Crystal & Symmetry & Theory & Remark & Result & experimental value \\
\hline
LiMnOs3 & P4/nmm & DFT (r2SCAN) & - & maximum on-site magnetic moment 3.96 μB; μ0M 0.00 T; abs((N_↑ − N_↓)/(N_↑ + N_↓)) at EF 0.00 %; energy of the lowest non-ferromagnetic order relative to the ferromagnetic state -238 meV per magnetic atom & - \\
Ti2RuO6 & P42/mnm & r²SCAN+U & - & maximum on-site magnetic moment 1.11 μB; μ0M 0.00 T; energy of the lowest non-ferromagnetic order relative to the ferromagnetic state -13 meV per magnetic atom & - \\
orthorhombic Pd2Fe & Cmmm & DFT (r2SCAN) & - & maximum on-site magnetic moment 3.40 μB; μ0M 1.07 T; abs((N_↑ − N_↓)/(N_↑ + N_↓)) at EF 59 %; energy of the lowest non-ferromagnetic order relative to the ferromagnetic state 42 meV per magnetic atom & - \\
cubic Ni20V3P6 & Fm-3m & DFT (r2SCAN) & the magnetic order is undecided & maximum on-site magnetic moment 1.97 μB; μ0M 0.10 T; abs((N_↑ − N_↓)/(N_↑ + N_↓)) at EF 53 %; energy of the lowest non-ferromagnetic order relative to the ferromagnetic state -30 meV per magnetic atom & - \\
beta-Fe2O5P & I4_1/amd & r²SCAN+U & - & maximum on-site magnetic moment 3.79 μB; μ0M 0.00 T; energy of the lowest non-ferromagnetic order relative to the ferromagnetic state -58 meV per magnetic atom & Fe2O5P (Pnma): ordered moment 4.22 μB (for Fe, the larger of two iron sites, at 12.1 K) \\
cubic V8Sr7O24 & Pm-3m & DFT (r2SCAN) & - & maximum on-site magnetic moment 0.52 μB; μ0M 0.00 T; energy of the lowest non-ferromagnetic order relative to the ferromagnetic state -19 meV per magnetic atom & - \\
monoclinic MnZn3PrN4 & P2_1/m & DFT (r2SCAN) & 4f moments left out & maximum on-site magnetic moment 3.17 μB; μ0M 0.00 T; abs((N_↑ − N_↓)/(N_↑ + N_↓)) at EF 0.00 %; energy of the lowest non-ferromagnetic order relative to the ferromagnetic state -130 meV per magnetic atom & - \\
NdTiTe3 & C2/m & r²SCAN+rVV10 & 4f moments left out; the magnetic order is undecided & maximum on-site magnetic moment 0.85 μB; μ0M 0.00 T; abs((N_↑ − N_↓)/(N_↑ + N_↓)) at EF 0.00 %; energy of the lowest non-ferromagnetic order relative to the ferromagnetic state 0.0 meV per magnetic atom & - \\
hexagonal MoBa3Se5 & P-62m & DFT (r2SCAN) & - & maximum on-site magnetic moment 1.82 μB; μ0M 0.00 T; abs((N_↑ − N_↓)/(N_↑ + N_↓)) at EF 0.00 % & - \\
monoclinic MoCrGaTe4 & C2/m & r²SCAN+rVV10 & the magnetic order is undecided & maximum on-site magnetic moment 3.29 μB; μ0M 0.00 T; abs((N_↑ − N_↓)/(N_↑ + N_↓)) at EF 0.00 %; energy of the lowest non-ferromagnetic order relative to the ferromagnetic state 0.0 meV per magnetic atom & - \\
TaCo3 & R-3m & DFT (r2SCAN) & - & maximum on-site magnetic moment 0.99 μB; μ0M 0.46 T; abs((N_↑ − N_↓)/(N_↑ + N_↓)) at EF 91 %; energy of the lowest non-ferromagnetic order relative to the ferromagnetic state 14 meV per magnetic atom & - \\
hexagonal Al3Be14Mn2 & P-6m2 & DFT (r2SCAN) & - & maximum on-site magnetic moment 1.60 μB; μ0M 0.00 T; abs((N_↑ − N_↓)/(N_↑ + N_↓)) at EF 0.00 %; energy of the lowest non-ferromagnetic order relative to the ferromagnetic state -52.6 meV per magnetic atom & - \\
MoSeF7 & P3m1 & r²SCAN+U+rVV10 & - & maximum on-site magnetic moment 1.68 μB; μ0M 0.00 T; energy of the lowest non-ferromagnetic order relative to the ferromagnetic state -2 meV per magnetic atom & - \\
La2CoSb3 & P4mm & r²SCAN+rVV10 & - & maximum on-site magnetic moment 1.49 μB; μ0M 0.00 T; abs((N_↑ − N_↓)/(N_↑ + N_↓)) at EF 0.00 %; energy of the lowest non-ferromagnetic order relative to the ferromagnetic state -6 meV per magnetic atom & - \\
tetragonal MoBaO3 & P4/mmm & r²SCAN+U & - & maximum on-site magnetic moment 1.05 μB; μ0M 0.00 T; abs((N_↑ − N_↓)/(N_↑ + N_↓)) at EF 0.00 %; energy of the lowest non-ferromagnetic order relative to the ferromagnetic state -113 meV per magnetic atom & - \\
AgRuTaO5 & P21/c & DFT (r2SCAN) & - & maximum on-site magnetic moment 0.94 μB; μ0M 0.00 T; abs((N_↑ − N_↓)/(N_↑ + N_↓)) at EF 0.00 %; energy of the lowest non-ferromagnetic order relative to the ferromagnetic state -76 meV per magnetic atom & - \\
trigonal Sn3Al2N4 & P-3m1 & r²SCAN+rVV10 & the magnetic order is undecided & maximum on-site magnetic moment 0.06 μB; μ0M 0.01 T; abs((N_↑ − N_↓)/(N_↑ + N_↓)) at EF 50 % & - \\
rhombohedral CoBeS2 & R3m & DFT (r2SCAN) & - & maximum on-site magnetic moment 2.15 μB; μ0M 0.00 T; energy of the lowest non-ferromagnetic order relative to the ferromagnetic state -180 meV per magnetic atom & - \\
tetragonal Ru2AlNa3Si2O12 & I4_1/acd & DFT (r2SCAN) & - & maximum on-site magnetic moment 1.51 μB; μ0M 0.00 T; energy of the lowest non-ferromagnetic order relative to the ferromagnetic state -50 meV per magnetic atom & - \\
orthorhombic Sr5O3 & Cmcm & DFT (r2SCAN) & - & maximum on-site magnetic moment 0.05 μB; μ0M 0.00 T & - \\
cubic CrMo2V & F-43m & DFT (r2SCAN) & - & maximum on-site magnetic moment 1.73 μB; μ0M 0.11 T; abs((N_↑ − N_↓)/(N_↑ + N_↓)) at EF 17 % & - \\
monoclinic Al2Mn5Si3 & P2_1 & DFT (r2SCAN) & - & maximum on-site magnetic moment 2.79 μB; μ0M 1.13 T; abs((N_↑ − N_↓)/(N_↑ + N_↓)) at EF 68 %; energy of the lowest non-ferromagnetic order relative to the ferromagnetic state 18 meV per magnetic atom & - \\
orthorhombic MnB4 & Pnnm & DFT (r2SCAN) & - & maximum on-site magnetic moment 0.74 μB; μ0M 0.00 T; abs((N_↑ − N_↓)/(N_↑ + N_↓)) at EF 0.00 %; energy of the lowest non-ferromagnetic order relative to the ferromagnetic state -15 meV per magnetic atom & - \\
BiRuO4 & P21 & r²SCAN+rVV10 & - & maximum on-site magnetic moment 1.28 μB; μ0M 0.00 T; energy of the lowest non-ferromagnetic order relative to the ferromagnetic state -92.1 meV per magnetic atom & - \\
rhombohedral Pt3Ni4 & R-3m & DFT (r2SCAN) & - & maximum on-site magnetic moment 1.02 μB; μ0M 0.53 T; abs((N_↑ − N_↓)/(N_↑ + N_↓)) at EF 61 %; energy of the lowest non-ferromagnetic order relative to the ferromagnetic state 26 meV per magnetic atom & - \\
triclinic NiCuF7 & P-1 & DFT (r2SCAN) & - & maximum on-site magnetic moment 1.14 μB; μ0M 0.00 T; energy of the lowest non-ferromagnetic order relative to the ferromagnetic state -10.2 meV per magnetic atom & - \\
hexagonal ScFeZn2O5 & P6_3/mmc & r²SCAN+U & - & maximum on-site magnetic moment 3.78 μB; μ0M 0.00 T; energy of the lowest non-ferromagnetic order relative to the ferromagnetic state -222 meV per magnetic atom & - \\
tetragonal FeCuO2 & I-4m2 & r²SCAN+U & - & maximum on-site magnetic moment 3.71 μB; μ0M 0.00 T; energy of the lowest non-ferromagnetic order relative to the ferromagnetic state -235.7 meV per magnetic atom & FeCuO2 (delafossite, rhombohedral, R-3m): saturation moment per atom 1.25 μB (powder, in a saturating field, 8 K, pulsed-field magnetization); FeCuO2 (R-3m): ordered moment 4.4 μB (for Fe, by neutron diffraction) \\
LaMnFeCrN4 & Cc & DFT (r2SCAN) & - & maximum on-site magnetic moment 3.13 μB; μ0M 0.22 T; abs((N_↑ − N_↓)/(N_↑ + N_↓)) at EF 100 %; energy of the lowest non-ferromagnetic order relative to the ferromagnetic state -209 meV per magnetic atom & - \\
monoclinic RuCu2O5 & P2_1 & DFT (r2SCAN) & - & maximum on-site magnetic moment 0.85 μB; μ0M 0.05 T; abs((N_↑ − N_↓)/(N_↑ + N_↓)) at EF 25 % & - \\
NbCo2As3 & R-3m & r²SCAN+rVV10 & - & maximum on-site magnetic moment 0.73 μB; μ0M 0.00 T; abs((N_↑ − N_↓)/(N_↑ + N_↓)) at EF 0.00 %; energy of the lowest non-ferromagnetic order relative to the ferromagnetic state -6 meV per magnetic atom & - \\
triclinic TaBa2O5 & P1 & DFT (r2SCAN) & the magnetic order is undecided & maximum on-site magnetic moment 0.32 μB; μ0M 0.02 T; energy of the lowest non-ferromagnetic order relative to the ferromagnetic state 0.0 meV per magnetic atom & - \\